| crystal | space group | system | measured | theory | remark | highest Γ-point phonon frequency [cm^-1] |
|---|---|---|---|---|---|---|
| WSSe | - | two-dimensional structure | - | GGA-PBEsol | without LO-TO splitting | 419 |
| LiF | Fm-3m | -0.5% uniaxial strain along [001] | unstrained LiF (Fm-3m): highest zone-centre phonon = 305.2 cm⁻¹ | GGA-PBE | without LO-TO splitting | 294 |
| TiGe | P63/mmc, No. 194 | - | - | PET-MAD-S 1.6 (machine-learned potential) | without LO-TO splitting | 340 |
| ordered Ga0.5Al0.5P | Pmc21, No. 26 | - | - | GGA-PBEsol | without LO-TO splitting | 434 |